Compound, Symmetry, measured, Theory, Result
(0001) ZnZr4N3 surface, P63/mmc, -, r2SCAN meta-GGA, surface energy per unit area 1.69 J m-2
KCuSe, P63/mmc, -, HSEsol, calculated minimum direct energy gap 1.33 eV; ρ_calc 4.26 g/cm3; energy above the convex hull of competing phases -29 meV atom⁻¹
(211) ZnAl2S4 surface, I-4, -, r2SCAN meta-GGA, surface energy per unit area 0.75 J m-2
Hf2TiN2, Immm, -, r2SCAN meta-GGA, atomic volume 13.0 Å³ per atom
MgSi2B2O8, P-1, -, r2SCAN+rVV10, total magnetic moment per atom 0.00 μB/atom
La2Pt4In3, Cmce, -, r2SCAN meta-GGA, formation energy per atom -0.95 eV per atom
Pt3P2S8, P-3m1, -, r2SCAN+rVV10, formation energy per atom -0.35 eV per atom
Zr4Ga3C6, P63/mmc, -, r2SCAN meta-GGA, atomic volume 12.6 Å³ per atom
Mg3V2O8, C2/m, "Mg3V2O8 (Cmce): optical gap = 3.85 eV (fundamental absorption boundary, optical absorption)", HSE06 hybrid DFT, calculated Eg 4.94 eV
YP3O9, Cc, YP3O9 (P21/m): volume = 14.33 Å³/atom (diffraction), r2SCAN meta-GGA, atomic volume 14.7 Å³ per atom
α-PbO2-type GeO2, Pbcn, -, r2SCAN meta-GGA, total magnetic moment per atom 0.00 μB/atom
ScNb2O6, P21/c, -, r2SCAN meta-GGA, formation energy per atom -3.14 eV per atom